Task: estimate the DFT (PBE) result for cubic germanium monosulfide (Fm-3m).
Answer: calculated band gap 0.0 eV
In the lab, GeS (Pnma) shows a band gap of 1.59 eV (single crystal, room-temperature absorption).

Task: estimate the DFT (PBEsol) result for InBeP (P4/nmm).
Answer: density of states within about 0.2 eV of the Fermi level 0.211 states/eV per atom

Q: What does DFT (PBEsol) give for CdMg4S5 (R3m)?
A: The mean electron mass is 0.24 electron masses.

Q: What does PET-OMAD-S (machine-learned potential) give for a two-dimensional (2D) nanosheet of GaSbSe3 (both in-plane lattice constants changed by +1%)?
A: The energy relative to the unstrained cell is 1.601 meV/atom and the mean in-plane stress, positive in tension is 1.222 N/m.